[r2SCAN] trigonal Pd₂Au₇ [P-31m]: mean atomic volume = 17 Å^3/atom
[r2SCAN+U] monoclinic manganese(II) metavanadate: mean atomic volume = 11 Å^3/atom [lab value: volume = 11.39 Å³/atom (diffraction)]
[r2SCAN] orthorhombic Co₅Si [Pmmn]: mean atomic volume = 11 Å^3/atom
[r2SCAN+rVV10] orthorhombic AlTi₂O₅ [Cmcm]: mean atomic volume = 11 Å^3/atom
[r2SCAN] SnVO4 [Cmmm]: mean atomic volume = 11 Å^3/atom
[r2SCAN] Nb3Co2Si [Fd-3m]: mean atomic volume = 14 Å^3/atom
[r2SCAN] hexagonal Co₂Al₅ [P6₃/mmc]: mean atomic volume = 13 Å^3/atom [lab value: volume = 13.67 Å³/atom (diffraction)]
[r2SCAN] Hf2Ta2NbC5 [R3m]: mean atomic volume = 12 Å^3/atom
[r2SCAN] Zr12Sn3MoO32 [I-43m]: mean atomic volume = 11 Å^3/atom
[r2SCAN] tetragonal Mn₂CoB₂ [P4/mbm]: mean atomic volume = 9 Å^3/atom
[r2SCAN+rVV10] Nd2CoSb4 [P-4m2]: mean atomic volume = 26 Å^3/atom
[r2SCAN] rhombohedral Sc₃InO₆ [R-3]: mean atomic volume = 12 Å^3/atom
[r2SCAN+rVV10] PrGaO3 [Pnma]: mean atomic volume = 12 Å^3/atom
[r2SCAN] Mg2MnIr5B2 [P4/mbm]: mean atomic volume = 13 Å^3/atom
[r2SCAN] orthorhombic barium orthothiosilicate (Ba₂SiS₄) [Pnma]: mean atomic volume = 27 Å^3/atom
[r2SCAN] hexagonal Zr₆RhTe₂ [P-62m]: mean atomic volume = 22 Å^3/atom